DFT results

Crystal	Symmetry	Case	experiment	Functional	Remark	Highest-frequency Γ mode without LO–TO splitting [cm-1]
Hg4CI4	I4/mmm	-	-	SevenNet-l3i5 (machine-learned potential)	without LO-TO splitting	429
InBP2	R3m	-	-	PET-MAD-S 1.6 (machine-learned potential)	without LO-TO splitting	718
cubic KNaGeF6	F-43m	under biaxial strain of -1.5% in the (001) plane, other dimensions fixed	-	DFT (PBEsol)	without LO-TO splitting	609
tetragonal Ga2AlP3	I-4m2	under biaxial strain of +1.5% in the (001) plane, other dimensions fixed	-	MACE-MPA-0 (machine-learned potential)	without LO-TO splitting	412
tetragonal InAlSb2	P-4m2	+0.8% axial strain in the [001] direction	-	PET-MAD-S 1.6+D3(BJ) (machine-learned potential)	without LO-TO splitting	313
orthorhombic Ga3BP3Sb	Pmm2	-	-	DFT-LDA	without LO-TO splitting	574
orthorhombic CsNC	Amm2	-	-	MACE-MPA-0 (machine-learned potential)	without LO-TO splitting	2128
monoclinic ZrTi3O8	P2/m	-	-	DFT-LDA	without LO-TO splitting	811
trigonal SnSi4C5	P3m1	-	-	PET-OMAD-S+D3(BJ) (machine-learned potential)	without LO-TO splitting	918
trigonal Hf4Cr2CN	P-3m1	-	-	PET-OMat-S (machine-learned potential)	without LO-TO splitting	547
orthorhombic RuNi4Si10	Immm	-	-	PET-OMat-S (machine-learned potential)	without LO-TO splitting	388
orthorhombic Ge2ZrHfO6	Pmm2	-	-	SevenNet-0 (machine-learned potential)	without LO-TO splitting	735
AlN	-	biaxially strained by +2.4% in the (11-20) plane	AlN (F-43m): highest zone-centre phonon = 646 cm⁻¹ (film, infrared spectroscopic ellipsometry)	PBE+D3	without LO-TO splitting	689
monoclinic Hf2Zr5N7	C2/m	-	-	PET-OMat-S (machine-learned potential)	without LO-TO splitting	504
trigonal Sn2GeSe6	P-31m	-	-	MACE-MPA-0+D3(BJ) (machine-learned potential)	without LO-TO splitting	209
hexagonal SnGe	P6_3mc	-	-	PET-OMAD-S (machine-learned potential)	without LO-TO splitting	226
β-Y2Si2O7	-	+1% axial strain in the [010] direction	-	MACE-MPA-0 (machine-learned potential)	without LO-TO splitting	1034
HfSSe	-	freestanding sheet, biaxial in-plane strain ε = +2.4%	-	PW91	without LO-TO splitting	286
MnB2	P6/mmm	-	-	MACE-MPA-0 (machine-learned potential)	not the ground state; without LO-TO splitting	868
zincblende AlP	F-43m	-	zone-centre TO phonon = 54.5 meV (zincblende)	PET-OMAD-S (machine-learned potential)	without LO-TO splitting	431
monoclinic BAl5P6	Cm	-	-	PET-OMAD-S (machine-learned potential)	without LO-TO splitting	603
InSbS3	-	freestanding sheet	-	DFT (PBEsol)	without LO-TO splitting	289
tetragonal HfSn3O8	I-42m	-	-	DFT (PBEsol)	without LO-TO splitting	714
zinc-blende CdTe	F-43m	-1.6% uniaxial strain along [001]	unstrained CdTe (F-43m): highest zone-centre phonon = 141 cm⁻¹ (Raman scattering)	PW91	without LO-TO splitting	144